Calculated properties

Compound & Space group & Case & Theory & Remark & Atomic volume [Å^3/atom] & experiment \\
\hline
NiAu$_2$CuSn$_2$ & Immm, no. 71 & pressurized to 8 GPa & rev-vdW-DF2 & - & 16.7 & - \\
NaSnAs & P3m1, no. 156 & - & HSE06 & - & 27.6 & - \\
HfSnO$_4$ & P-42$_1$m, no. 113 & superlattice, 2/2 stacking & PBEsol & - & 12.3 & - \\
Be$_3$RuTi$_4$ & Im-3m, no. 229 & - & PET-OMAD-S (machine-learned potential) & - & 13.0 & - \\
ordered PbS$_{0.4}$Se$_{0.6}$ & R-3m, no. 166 & - & LDA & - & 26.0 & - \\
Ba$_2$TaS$_2$Se$_2$ & I4/mmm, no. 139 & - & rMS-RPBEl & - & 27.8 & - \\
CaAgSI & R-3m, no. 166 & - & LDA & - & 25.6 & - \\
AgCuIn$_2$Te$_4$ & I-4, no. 82 & pressurized to 2 GPa & PBEsol & - & 30.1 & - \\
fluorosulfonyl azide & Cc, no. 9 & pressurized to 1.5 GPa & rVV10 & - & 12.9 & - \\
θ-tantalum mononitride & - & (10-10) in-plane biaxial strain of -0.75% & r2SCAN+SOC & - & 10.6 & unstrained TaN (P-6m2): volume = 10.78 Å³/atom (diffraction) \\
Rb$_2$MoO$_2$S$_2$ & C2/c, no. 15 & - & PBEsol & - & 25.2 & - \\
KSmSe2 & R-3m & at 0.5 GPa & CHGNet 0.3.0 (machine-learned potential) & - & 30.4 & - \\
MgVAsO2F8 & Cm & - & HSE06+D3(BJ) & - & 14.0 & - \\
stibnite-type bismuth trisulfide & - & - & vdW-DF2 & - & 28.8 & volume = 24.91 Å³/atom (diffraction) \\
barium iron tantalate & Fm-3m, no. 225 & - & PBE0 & not the ground state & 13.3 & - \\
Al2 As3 Ga1 In1 Sb1 & Cm & - & PBEsol & - & 20.5 & - \\
ordered Ga$_{0.5}$Al$_{0.5}$N & R3m, no. 160 & (0001) in-plane biaxial strain of -1% & PBEsol & - & 10.7 & - \\
HfZr2Co3Zn3In3 & Imm2 & +1.5% biaxial strain in the (001) plane & PET-MAD-S 1.6 (machine-learned potential) & - & 16.3 & - \\
Cu$_3$Ag & I4/mmm, no. 139 & - & r2SCAN+rVV10 & - & 12.8 & - \\
MgZnTe2 & I-42d & - & HSEsol+SOC & - & 30.5 & - \\
Ca$_2$Au$_2$PAs & P3m1, no. 156 & pressurized to 4 GPa & optB86b-vdW & - & 20.1 & - \\
copper selenophosphate & P-43m, no. 215 & - & vdW-DF3-opt1 & - & 20.4 & Cu3PSe4 (Pmn21): volume = 20.39 Å³/atom (diffraction) \\
HfFePt$_2$ & P4/mmm, no. 123 & - & MACE-MPA-0 (machine-learned potential) & - & 15.4 & - \\
Ti$_4$SbN$_2$S & P-6m2, no. 187 & - & BEEF-vdW & - & 13.5 & - \\